Computed values

MACE-MPA-0 (machine-learned potential) gives orthorhombic SrRuO3 a volume of 13 Å³/atom. Experiment gives it a volume of 12.08 Å³/atom (diffraction).
PET-OMat-S (machine-learned potential) gives Mn2N (Pnnm) (remark: without LO-TO splitting) a highest zone-center phonon frequency of 524 cm-1.
GGA-PBEsol predicts that tetragonal SrCrPO2 (P4/mmm, no. 123) (at 4 GPa) has a density of states within about 0.2 eV of the Fermi level of 0.600 states/eV per atom.
GGA-PBEsol gives monoclinic Ta2O5 (C2/m, no. 12) (+0.8% uniaxial strain along [001]) a theoretical smallest direct gap of 3.309 eV. In the lab, unstrained Ta2O5 (Amm2) shows a band gap of 4.0 eV (powder, diffuse reflectance).
GGA-PBEsol predicts that cubic TaPt3 (Pm-3m, no. 221) has a density of states within about 0.2 eV of the Fermi level of 1.254 states/eV per atom and a mean Fermi velocity of 2.575 10⁵ m/s.
DD-r2SCANH+SOC predicts that monoclinic ordered Cs0.5Rb0.5KPtTe2 (C2, no. 5) has a theoretical band gap of 1.9 eV.
WC predicts that orthorhombic MoPd2 (Immm, no. 71) (remark: doubtful: it includes the strain energy of another functional's geometry) has a formation energy of -0.1 eV/atom.
r²SCAN gives Zr4Ni7Ge6 (Im-3m) a volume of 14 Å³/atom.
MVS predicts that TaGe (Immm) has a density of states within about 0.2 eV of the Fermi level of 0.198 states/eV per atom and a mean Fermi velocity of 4.602 10⁵ m/s.
GGA-PBEsol predicts that monoclinic Ru2Co3Ni (Pm, no. 6) (at 4.5 GPa) has a density of states within about 0.4 eV of the Fermi level of 1.277 states/eV per atom, a spin polarisation near the Fermi level of -10.25 % and a largest spin moment on one atom of 1.584 μB.
GGA-PBEsol predicts that tetragonal Na2BaSiSe4 (I-42m, no. 121) has a lowest optical phonon at the zone centre (negative if imaginary) of 58.23 cm⁻¹, a mean electronic relative permittivity of 5.120, a long-wavelength refractive index (mean over directions) of 2.263 and a birefringence (extraordinary less ordinary index) of 0.064.
HSEsol predicts that SiP2 (Pa-3) (on the lattice of GeP2) has a density of states within about 0.4 eV of the Fermi level of 0.107 states/eV per atom.
optB88-vdW gives ZrPdAuPb (F-43m) a volume of 20 Å³/atom.
rVV10 predicts that monoclinic C5FeO5 (C2/c, no. 15) (+2.4% biaxial strain in the (100) plane, other dimensions held) (remark: doubtful) has a hole mass (harmonic mean over directions) of 6.486 m_e.
HSE gives tetragonal HgPb4S3Se2 (I4/mmm, no. 139) a theoretical band gap of 1.0 eV.
MACE-MPA-0 (machine-learned potential) gives NbWRuCu5 (Pmm2) a volume of 14 Å³/atom.